DFT results

Task: estimate the DFT-LDA result for RuIr (No. 187).
Answer: density of states within about 0.2 eV of the Fermi level 0.889 states/eV per atom and mean Fermi velocity 5.419 10⁵ m/s

Task: estimate the PBE+D4 result for ordered Mg0.5Zn0.5SiN2 (No. 7) (under +5.4% shear between [010] and [001]) (remark: doubtful: it includes the strain energy of another functional's geometry).
Answer: energy relative to the unstrained cell 10.54 meV/atom

Task: estimate the r2SCAN+rVV10 result for PbSb2Te4 (No. 166).
Answer: volume 33.3 Å³/atom

Q: What does DFT (PBE) give for CaRuO2S (P4/mmm) (on the lattice of SrRuO2S) (remark: doubtful)?
A: The net magnetic moment is 0.12 μB/atom.

Q: What does DFT (PBE) give for an atomically thin sheet of TiZr2S6?
A: The ionization energy is 6.16 eV.

Q: What does rev-vdW-DF2 give for Ge2SbAlS5 (No. 156) (pressure: 1 GPa)?
A: The volume is 20.1 Å³/atom.

Task: estimate the DFT (PBE) result for ordered In0.5Al0.5P (No. 115) (under biaxial strain of -1% in the (001) plane).
Answer: lowest optical phonon at the zone centre (negative if imaginary) 98.93 cm⁻¹, mean electronic relative permittivity 9.401 and long-wavelength refractive index (mean over directions) 3.066
Experiment gives In0.5Al0.5P (alloy, F-43m) a refractive index of 2.9251 (film, at 1735.21 nm, spectroscopic ellipsometry at 1.735 µm).

Task: estimate the PET-OMat-S (machine-learned potential) result for AgAl3 (No. 123).
Answer: formation energy -0.02 eV/atom

Task: estimate the r2SCAN meta-GGA result for Ba3HfTi2O9 (No. 25) (under biaxial strain of -1.2% in the (100) plane).
Answer: mean electron effective mass 0.94 m_e

Q: What does r2SCAN+rVV10 give for TaSnPt2Te8 (No. 10)?
A: The density of states within about 0.4 eV of the Fermi level is 0.512 states/eV per atom.

Task: estimate the DFT (PBE) result for Sn4SeTe3 (P4/mmm) (-3% biaxial strain in the (001) plane).
Answer: volume 30.2 Å³/atom

Q: What does DFT (PBEsol) give for B2Te5 (No. 87) (remark: without LO-TO splitting)?
A: The highest zone-center phonon frequency is 631 cm-1.